Computed values

orthorhombic CCuHf3 (space group No. 63) was studied in r2SCAN, where its calculated VBM–CBM gap equals 0.0 eV.

orthorhombic As2BaCaZn (space group No. 36) was studied in HSEsol, where its calculated VBM–CBM gap equals 1.0 eV.

monoclinic HfMoO5 (space group No. 15) was studied in TPSSh, where its calculated VBM–CBM gap equals 3.2 eV.

Within HSE06, a (11-20) film of AgAl2Au2Sr (about 9 Å thick, with Cd for the outermost Ag) is found to have a calculated VBM–CBM gap of 0.0 eV.

tetragonal P2Ru2Sc(100) (space group No. 139) (6.0 Å film) was studied in r2SCAN+SOC, where its calculated VBM–CBM gap equals 0.0 eV.

Within PBEsol, monoclinic Ni6PtZn2(100) (space group No. 12) (11.3 Å film) is found to have a calculated VBM–CBM gap of 0.0 eV.

Within HSE06, the (110) surface of NaBH4 (space group P42/nmc) (9.0 Å film) is found to have a calculated VBM–CBM gap of 7.3 eV.

Mn2Co4Au2N (space group I4/mmm) was studied in HSE06, where its calculated VBM–CBM gap equals 0.0 eV.

monoclinic AlAuS2(010) (space group No. 13) (7.1 Å film) was studied in r2SCAN, where its calculated VBM–CBM gap equals 1.9 eV.

Within LDA, BaSrRu2Te2O12 (space group C2) is found to have a calculated VBM–CBM gap of 0.0 eV.

As measured, Mg0.5Zn0.5O (alloy) has a band gap of 4.5 eV (film). The (100) surface of MgZnO2 (space group P4/nmm) (9.0 Å film) was studied in HSE06, where its calculated VBM–CBM gap equals 2.4 eV.

Within HSE06, tetragonal FeGeSc(100) (space group No. 139) (7.8 Å film) is found to have a calculated VBM–CBM gap of 0.0 eV.

Within rVV10, monoclinic Nb2S2SeTe (space group No. 6) is found to have a calculated VBM–CBM gap of 0.0 eV.

As measured, TiO2 (P42/mnm) has a band gap of 3.02 eV (rutile, indirect). rutile TiO2 (space group P42/mnm) was studied in HSE06, where its calculated VBM–CBM gap equals 3.4 eV.

orthorhombic Cd2Cs2KMg2RbSb4 (space group No. 42) was studied in HSE06, where its calculated VBM–CBM gap equals 0.8 eV.

Within HSE06, trigonal Ca2In6Mg (space group No. 164) is found to have a calculated VBM–CBM gap of 0.0 eV.

Within rev-vdW-DF2, orthorhombic Ba3Ca2Sr5Zn2 (space group No. 44) is found to have a calculated VBM–CBM gap of 0.0 eV.

In experiments on bulk BiKSe2 (R-3m), the band gap is 1.09 eV (powder, diffuse reflectance). rhombohedral BiKSe2(11-20) (space group No. 160) (4.2 Å film) was studied in GW (G0W0@r2SCAN), where its calculated VBM–CBM gap equals 4.2 eV.

Within GAM, tetragonal CoPt8(110) (space group No. 139) (11.7 Å film) is found to have a calculated VBM–CBM gap of 0.0 eV.

tetragonal Pd5Zn4Zr (space group No. 123) was studied in HSE06, where its calculated VBM–CBM gap equals 0.0 eV.

A sheet of monoclinic HfSe8SnTa2 (space group No. 10) (1 layer) was studied in HSE06+D3(BJ), where its calculated VBM–CBM gap equals 0.0 eV.

The (11-20) surface of BaRhCu2 (space group R3m) (6.4 Å film) was studied in HSE06, where its calculated VBM–CBM gap equals 0.0 eV.

tetragonal MoTa4(001) (space group No. 139) (8.2 Å film) was studied in LDA, where its calculated VBM–CBM gap equals 0.0 eV.

hexagonal Ge2PdY3Zn3 (space group No. 189) was studied in HSE06, where its calculated VBM–CBM gap equals 0.0 eV.